DFT results

Compound	Space group	Case	Functional	Remark	Result	expt.
YInS2	P63/mmc	-	MACE-MPA-0 (machine-learned potential)	-	average volume per atom 26.2 Å^3/atom	-
Rb2NaInI4	P2/m	-	SCAN+rVV10	-	average volume per atom 43.0 Å^3/atom	-
CuPt$_2$Mo	P4/mmm	-	r2SCAN	-	density of states N(E) averaged over approximately E$_F$ ± 0.2 eV 0.507 states/eV per atom; Fermi-surface average of v$_F$ 5.627 10⁵ m/s	-
ZnTe (zinc telluride)	P6$_4$22	-1.2% biaxial strain in the (11-20) plane	SevenNet-0+D3(BJ) (machine-learned potential)	-	average volume per atom 25.1 Å^3/atom	unstrained ZnTe (F-43m): volume = 28.08 Å³/atom (diffraction)
V$_2$S$_5$ (vanadium(V) sulfide)	P2$_1$/m	-0.5% biaxial strain in the (001) plane	LDA	-	average volume per atom 18.7 Å^3/atom	-
Mn4Pt3Ni	P4/mmm	-	HISS	-	average volume per atom 14.8 Å^3/atom	-
BiSeBr (bismuth selenide bromide)	P6$_3$mc	-	rev-vdW-DF2	doubtful: two programs disagree under rev-vdW-DF2	isotropic average of the lattice thermal conductivity tensor at 300 K 2.394 W/(m·K); κ$_{lat}$ ⊥ c at 300 K 3.247 W/(m·K); c-axis lattice thermal conductivity at 300 K 0.688 W/(m·K); average κ$_L$ at 300 K (isotopically pure) 2.410 W/(m·K)	-
SnIn$_2$Te$_5$	P1	-	r2SCAN	-	E$_{form}$ -0.27 eV per atom	-
SnMg$_4$Se$_5$	Immm	-	PBEsol	-	minimum optical phonon frequency ω$_{min}$ at the Γ point (imaginary modes negative) 63.64 cm^-1	-
ordered Si$_{0.5}$Ge$_{0.125}$Sn$_{0.375}$	Cmm2	+4.5% biaxial strain in the (001) plane	HSE06	-	ΔE vs. the undeformed cell 36.25 meV atom⁻¹; mean biaxial stress (tension positive) 4.799 GPa	-
ZnIrTaMg	F$\bar{4}$3m	-	RPA@r2SCAN	-	E$_{form}$ -0.34 eV per atom	-
BaSrLa2Au8	Immm	-	HSE06	-	average volume per atom 26.2 Å^3/atom	-
beta-Ga2O3	C2/m	-4.5% biaxial strain in the (001) plane	HSEsol	-	calculated E$_g$ 4.31 eV	unstrained Ga2O3 (C2/m): band gap = 4.8 eV
B2 GaCo	-	+2% uniaxial strain along [001]	PET-OMAD-S (machine-learned potential)	without LO-TO splitting	highest optical phonon frequency at Γ 241 cm^-1	-
AlTi$_2$C	R3m	-	HSE06	-	minimum optical phonon frequency ω$_{min}$ at the Γ point (imaginary modes negative) 172.4 cm^-1	-
IrRu$_5$	P$\bar{6}$2m	-	PET-MAD-S 1.6 (machine-learned potential)	-	polycrystalline shear modulus in the Voigt-Reuss-Hill approximation 156.5 GPa; E$_{VRH}$ 392.6 GPa; stiffness matrix element C11 484.2 GPa; stiffness matrix element C12 154.6 GPa; stiffness matrix element C13 140.2 GPa; stiffness matrix element C33 566.4 GPa	-
OsNaF$_6$	R$\bar{3}$m	-	HSE12	-	average volume per atom 14.3 Å^3/atom	-
ordered In$_{0.25}$Al$_{0.75}$P	P3m1	+2.25% shear strain between [0001] and [1-100]	PBEsol	-	ΔE vs. the undeformed cell 1.113 meV atom⁻¹; shear stress 0.734 GPa	-
SnCdRhRu	F$\bar{4}$3m	-	SOGGA11	-	average volume per atom 16.9 Å^3/atom	-
SnMgP$_2$O$_8$	C2/m	-	r2SCAN	-	minimum optical phonon frequency ω$_{min}$ at the Γ point (imaginary modes negative) 153.6 cm^-1; isotropic average of the lattice thermal conductivity tensor at 300 K 8.288 W/(m·K); average κ$_L$ at 300 K (isotopically pure) 8.403 W/(m·K)	-
OsCs$_2$O$_2$F$_4$	C2/m	-	BEEF-vdW	-	E$_{form}$ -2.15 eV per atom	-
FeLiF$_4$	I$\bar{4}$	-	HSE06	-	E$_{form}$ -2.74 eV per atom	-
ZrSe3	P21/m	+1.5% biaxial strain in the (001) plane	rVV10	-	average volume per atom 25.3 Å^3/atom	unstrained ZrSe3 (P21/m): volume = 23.74 Å³/atom (diffraction)
ZrTi2Se6	R-3	+4.5% biaxial strain in the (0001) plane	rVV10	-	minimum optical phonon frequency ω$_{min}$ at the Γ point (imaginary modes negative) 15.01 cm^-1	-